Computed values

When Sb on the Zn site (site 2 of 2) in willemite (zinc orthosilicate) (on 1 of 12 sublattice sites) is calculated with r2SCAN meta-GGA (remark: doubtful: differences from other cells or methods may come from unequal k-meshes, smearings or other settings), the largest local magnetic moment (spin contribution) is 0.159 μ_B.
When a neutral Ti monovacancy (site 3 of 3) in HfWTi<sub>3</sub>C<sub>5</sub> (R3m, #160) (40 atoms/cell) is calculated with DFT (PBEsol), the N(E) within ~0.4 eV of E<sub>F</sub> is 0.329 states/eV per atom.
When a neutral Pt monovacancy (5-fold site) in BaPt<sub>2</sub>Ga<sub>2</sub> (P4/nmm, #129) (30 atoms/cell) is calculated with DFT (PBEsol), the N(E) within ~0.4 eV of E<sub>F</sub> is 0.542 states/eV per atom.
We ran r2SCAN meta-GGA on the (001) facet of L-Mg<sub>2</sub>NF (film thickness 7.5 Å) and found that its mean NN distance is 2.097 angstrom, its slab thickness between the outermost nuclei is 5.582 angstrom and its shortest interatomic distance d<sub>min</sub> is 2.082 angstrom.
We ran HSE06 hybrid DFT on W<sub>8</sub>Ge<sub>2</sub>GaSi<sub>13</sub> (I4mm, #107) (near configuration) and found that its N(E) within ~0.4 eV of E<sub>F</sub> is 0.164 states/eV per atom.
We ran MVS on a neutral native Rh interstitial in Ba<sub>8</sub>RhPtAg<sub>2</sub> (P2/m, #10) (24 atoms/cell) and found that its N(E) within ~0.4 eV of E<sub>F</sub> is 0.628 states/eV per atom.
We ran r2SCAN meta-GGA on neutral H in an interstitial position in SrMo<sub>2</sub>Si<sub>2</sub>C (P4/mmm, #123) (24-site supercell, all Δμ = 0 relative to the elemental phases) and found that its formation energy E<sub>f</sub> is 0.3 eV.
When the (10-10) facet of Mg<sub>3</sub>VRh<sub>4</sub> (R-3m, #166) (film thickness 6.2 Å) is calculated with rev-vdW-DF2, the electron work function is 4.1 eV.
We ran WC on the (100) facet of NaLi<sub>2</sub>CrO<sub>4</sub> (I-42m, #121) (film thickness 5.0 Å) and found that its net magnetic moment μ is 0.1 μ_B/atom.
We ran DD-RSH-CAM on a neutral S-on-Se antisite (site 1 of 2) in CdZn<sub>5</sub>S<sub>4</sub>Se<sub>2</sub> (Pm, #6) (24 atoms/cell) and found that its calculated width of the largest electronic gap close to E<sub>F</sub> is 3.205 eV and its calculated ε(lowest unoccupied) − ε(highest occupied) is 3.205 eV.
When the (100) facet of V<sub>4</sub>W<sub>5</sub> (I4/mmm, #139) (film thickness 9.2 Å) is calculated with HSE06 hybrid DFT, the calculated E<sub>g</sub> is 0.0 eV.
We ran DFT (PBEsol) on the (001) surface of TiGa (I41/amd) (9.6 Å film) and found that its N(E) within ~0.2 eV of E<sub>F</sub> is 0.763 states/eV per atom.
We ran r2SCAN meta-GGA on the (010) facet of Ta<sub>3</sub>V<sub>2</sub>Mo<sub>3</sub> (Immm, #71) (film thickness 4.5 Å) and found that its calculated E<sub>g</sub> is 0.0 eV.
When N on the O site (site 1 of 3) in magnesium monoxide (MgO) (Ibam, #72) (on 1 of 24 sublattice sites) is calculated with r2SCAN+rVV10, the net spin magnetization integrated over the cell is 1 μ_B and the largest local magnetic moment (spin contribution) is 0.529 μ_B.
We ran OFR2 on In<sub>4</sub>N<sub>2</sub>AsSb (Pmm2, #25) and found that its N(E) within ~0.4 eV of E<sub>F</sub> is 0.228 states/eV per atom.
We ran r2SCAN meta-GGA on Ga on the Au site in Rh<sub>2</sub>AuIn (P4/mmm, #123) (with 12.5% gallium) and found that its N(E) within ~0.4 eV of E<sub>F</sub> is 0.761 states/eV per atom.
We ran r2SCAN meta-GGA on the (110) facet of HfNbMnCo (F-43m, #216) (film thickness 8.7 Å) and found that its N(E) within ~0.2 eV of E<sub>F</sub> is 0.689 states/eV per atom, its spin polarisation near the Fermi level is -1.00 % and its largest local magnetic moment (spin contribution) is 3.686 μ_B.
When the (11-20) facet of CaBSi (P-6m2, #187) (film thickness 10.6 Å) is calculated with r2SCAN+rVV10, the N(E) within ~0.2 eV of E<sub>F</sub> is 0.387 states/eV per atom.
We ran HISS on the (010) facet of PbClBr (Pnma, #62) (film thickness 9.1 Å) and found that its ionization potential (IP) is 7.9 eV.
When bulk ScVO4 (I41/amd) is measured, the optical gap is 3.49 eV (77 K, lowest band of the luminescence excitation spectrum). We ran HISS on the (001) facet of scheelite-type scandium orthovanadate (I4<sub>1</sub>/a, #88) (film thickness 13.2 Å) and found that its calculated E<sub>g</sub> is 4.8 eV.
We ran HSE06 hybrid DFT on the (100) facet of tetragonal silver tantalate (film thickness 5.5 Å) and found that its calculated E<sub>g</sub> is 3.9 eV.
We ran DD-r2SCANH on Ga<sub>2</sub>Se<sub>2</sub>Te (I4<sub>1</sub>md, #109) and found that its calculated width of the largest electronic gap close to E<sub>F</sub> is 3.046 eV and its calculated ε(lowest unoccupied) − ε(highest occupied) is 3.046 eV.
We ran DFT (PBEsol) on Li on the Zn site in Nb<sub>2</sub>ZnAl<sub>3</sub> (P6<sub>3</sub>/mmc, #194) (on 1 of 6 sublattice sites) and found that its ΔE<sub>sub</sub> is 0.1 eV.
We ran WC on CsKPdH2 (I4mm) and found that its m<sub>e</sub>* is 0.39 m_0.
When Ga2AlIn3N6 (P1) is calculated with evGW@r2SCAN, the median energy of optical excitations is 7.465 eV.
When Cd2Nb2O7 (C2/m) is calculated with HSE06 hybrid DFT, the strong optical absorption onset E<sub>onset</sub> at 10 μm⁻¹ is 5.060 eV, the R at 589 nm is 10.61 %, the real refractive index (589 nm) is 1.966, the k at 589 nm is 0.000, the real refractive index (193 nm) is 2.351 and the k at 193 nm is 0.755.
We ran HSE06 hybrid DFT on Mg<sub>2</sub>SeTe (R3m, #160) and found that its calculated E<sub>g</sub> is 2.6 eV.
We ran r2SCAN+rVV10 on Pt on the Pd site in ScCoPdZn (F-43m, #216) (on 1 of 8 sublattice sites) and found that its N(E) within ~0.4 eV of E<sub>F</sub> is 0.452 states/eV per atom.
When a free-standing 2D crystal of NbWS<sub>2</sub>Se<sub>2</sub> (C2/m, #12) (2 layers thick) is calculated with r2SCAN+D3(BJ), the cleaving energy is 0.5 J/m2.
We ran DFT-LDA on Cd on the Zn site (site 1 of 3) in Hg<sub>2</sub>Zn<sub>3</sub>Se<sub>5</sub> (Cm, #8) (on 1 of 9 sublattice sites) and found that its calculated ε(lowest unoccupied) − ε(highest occupied) is 0.000 eV.
We ran MACE-MPA-0 (machine-learned potential) on a neutral O interstitial in RuIr3O8 (Immm) (24-atom cell, from the pure elements) and found that its formation energy E<sub>f</sub> is 2.8 eV.
When the (10-10) facet of Y<sub>3</sub>IrNi<sub>2</sub>Al<sub>3</sub> (P-62m, #189) (film thickness 12.1 Å) is calculated with HSE06 hybrid DFT, the calculated E<sub>g</sub> is 0.0 eV.